Simulation summary

Ni6FeMn in P4/mmm | WC | net moment: 1.26 μB/atom
PtPd2NiSi4 in Pm | MACE-MPA-0 (machine-learned potential) | shear modulus (Hill average): 65.44 GPa | Young's modulus (Hill average): 172.2 GPa
Ti2TaN3 in R32 | optB88-vdW | density of states within about 0.2 eV of the Fermi level: 0.757 states/eV per atom
NbSi5C6 in P3m1 | GFN1-xTB (tight binding) | density of states within about 0.4 eV of the Fermi level: 0.289 states/eV per atom | shear modulus (Hill average): 101.0 GPa | Young's modulus (Hill average): 255.7 GPa | elastic constant C11: 349.9 GPa | elastic constant C12: 120.6 GPa | elastic constant C13: 81.85 GPa
PbSnO3 in Amm2, under biaxial strain of -1.2% in the (001) plane | DFT-LDA | lattice constant a: 3.976 Å | lattice constant b: 5.650 Å | lattice constant c: 5.821 Å | density: 9.495 g/cm³ | mean distance to the nearest neighbour: 2.073 Å | shortest distance from O to its first shell of neighbours: 1.992 Å; vs observed: unstrained PbSnO3 (phase not stated): density 8.1 g/cm³
Hf2SrBaO6 in P4/mmm, under biaxial strain of +3% in the (001) plane | PET-MAD-S 1.6+D3(BJ) (machine-learned potential) | volume: 14.8 Å³/atom
CoSi in F-43m | GGA-PBE | density of states within about 0.2 eV of the Fermi level: 0.536 states/eV per atom | energy relative to the P213 structure: 975.5 meV/atom
tin diselenide, two-dimensional (2D) nanosheet | HSE | ionization energy: 6.49 eV
strontium stannate in Imma, under biaxial strain of -0.75% in the (001) plane | GGA-PBE | computed band gap: 1.76 eV; vs observed: unstrained SrSnO3 (Pnma): optical gap 4.1 eV (roughly, an indirect gap, at an unstated temperature)
WSnSe4 in P-6m2 | DFT-LDA (remark: without LO-TO splitting) | top optical phonon: 277 cm-1
PbCdLa3Ca3 in R-3m | GGA-PBEsol | volume: 31.3 Å³/atom
SnZrO4 in C2, (001) in-plane biaxial strain of +1.5%, no out-of-plane cell relaxation | DFT-LDA (remark: doubtful: a control may not isolate what it is meant to, or may not be quite as described) | computed smallest direct gap: 2.476 eV